Calculated properties

We ran band alignment in G0W0 (on r2SCAN's bands) on the (10-12) surface of LaAlTeO6 [P-31c] and found that its G0W0 ionization potential is 9.23 eV and its one-shot GW electron affinity at the most stable facet is 2.66 eV.
When the (211) surface of A15 Mo3Sn [Pm-3n] is calculated with r2SCAN, the specific surface energy is 2.3 J/m².
We ran r2SCAN on trigonal Ta₂In₂C [P3̄m1] and found that its ρ is 11.56 g/cm^3, its cohesive energy Ec is 5.90 eV per atom and its D(EF) is 0.586 per eV per atom.
Experiment gives AlAs (F-43m) a smallest direct gap of 2.9 eV (300 K) and a band gap of 2.16 eV (cubic, indirect). We ran HSE06 on zinc-blende AlAs [F-43m] and found that its calculated smallest direct band-gap energy Eg,dir is 2.93 eV and its calculated Eg (with SOC) is 1.98 eV.
When Na2SiO3 (Cmc21) is measured, the volume is 12.58 Å³/atom (diffraction). When Na2SiO3 [Cmc21] is calculated with r2SCAN, the volume is 13 A^3/atom.
We ran r2SCAN on MgPt2O4(OH)F [P63/m] and found that its total magnetic moment per atom is 0.0 μ_B/atom.
We ran r2SCAN on BaSi2B2O8 [P-3] and found that its ρ is 3.61 g/cm^3 and its cohesive energy Ec is 6.53 eV per atom.
We ran r2SCAN+rVV10 on tetragonal Ta₃₅AgTe₅Se₅ [P4] and found that its volume is 20 A^3/atom.
We ran r2SCAN on Li2TiS3 [C2/m] and found that its ε∞ (r2SCAN) is 9.22.
When the (101̄4) face of hexagonal ErPt₃Ga₂ [P6₃/mmc] is calculated with r2SCAN, the specific surface energy is 1.4 J/m².
We ran r2SCAN on tetragonal Cd₄SeS₃ [I4/mmm] and found that its formation enthalpy is -0.7 eV per atom.
When monoclinic LuCu₃O₆ [C2/m] is calculated with r2SCAN, the shear modulus is 55 GPa and the E is 145 GPa.
When rhombohedral K₂Pd₃HfSe₆ [R3̄m] is calculated with HSE06, the calculated smallest direct band-gap energy Eg,dir is 1.20 eV and the calculated Eg (with SOC) is 1.14 eV.
We ran r2SCAN on Sr3CaZrO6 [R-3c] and found that its shear modulus is 55 GPa and its E is 140 GPa.
When tetragonal BaHfN₂ [P4/nmm] is calculated with r2SCANh, the volume is 18 A^3/atom.
We ran r2SCAN on the (111̄) face of monoclinic Ti₂NbC₂ [C2/c] and found that its work function Φ is 3.4 eV.
When rhombohedral Ti₂N₃H₂ [R3̄m] is calculated with r2SCAN+D4, the ρ is 3.89 g/cm^3, the formation energy with respect to competing phases is 99 meV/atom and the D(EF) is 0.19 per eV per atom.
When the (001) face of orthorhombic cesium bismuth molybdate [Pccm] is calculated with r2SCAN, the specific surface energy is 0.3 J/m².
We ran r2SCAN on tetragonal Ir₅Sn₇ [I4mm] (remark: another defect is cheaper) and found that its lowest E_f (antisite pair) is 3.11 eV.
When CsTa3Se6 [P-62m] is calculated with r2SCAN, the K0 is 34 GPa.
We ran r2SCAN on the (011̄2) face of trigonal Ge₃SiO [P3] (remark: may be polar) and found that its specific surface energy is 1.2 J/m².
We ran r2SCAN on C-type aluminum metaphosphate and found that its K0 is 70 GPa.
We ran r2SCAN+rVV10 on CsPt4Ga3 [P4/mmm] and found that its total magnetic moment per atom is 0.0 μ_B/atom.
When InTa6C3Se6 [P-31m] is calculated with r2SCAN, the K0 is 51 GPa.